Task: estimate the r2SCAN+rVV10 result for BaInBi in Pnma.
Answer: volume 36 Å³ per atom

Task: estimate the r2SCAN result for Y3Fe2Ge7 in Cmmm.
Answer: volume 19 Å³ per atom

Q: What does r2SCAN+rVV10 give for GaAlTeO6 in P4_2nm?
A: The volume is 10 Å³ per atom.

Q: What does r2SCAN+U give for Y7Cu16CoO32 in P1?
A: The volume is 11 Å³ per atom.

Q: What does HSEsol give for Pb7CuSn24Te32 in Cm?
A: The volume is 32 Å³ per atom.

Q: What does r2SCAN+rVV10 give for anti-Ruddlesden-Popper Ca4Sb2O?
A: The volume is 25 Å³ per atom.
When it is measured, the volume is 25.53 Å³/atom (diffraction).

Q: What does r2SCANh give for cubic ZnO2?
A: The volume is 10 Å³ per atom.

Task: estimate the r2SCAN result for SrP2 in P21/c.
Answer: volume 25 Å³ per atom

Task: estimate the r2SCAN result for Sr2CaRh in Pnma.
Answer: volume 34 Å³ per atom

Task: estimate the B3LYP result for Zn16Ga8AsO16N7 in Pm.
Answer: volume 13 Å³ per atom

Q: What does PBEsol give for CdGa7Al8Sb16 in P1?
A: The volume is 29 Å³ per atom.

Q: What does r2SCAN give for LaRhZn in Pnma?
A: The volume is 21 Å³ per atom.

Task: estimate the r2SCAN result for Ca8O in Fm-3m (no spin).
Answer: volume 35 Å³ per atom

Task: estimate the r2SCAN result for ordered KBr0.2Cl0.8 in R-3m.
Answer: volume 32 Å³ per atom

Task: estimate the r2SCAN result for Ir (no spin).
Answer: volume 14 Å³ per atom
As measured, Ir (Fm-3m) has a volume of 14.15 Å³/atom (diffraction).

Q: What does r2SCAN give for Mg3InN in Pm-3m?
A: The volume is 17 Å³ per atom.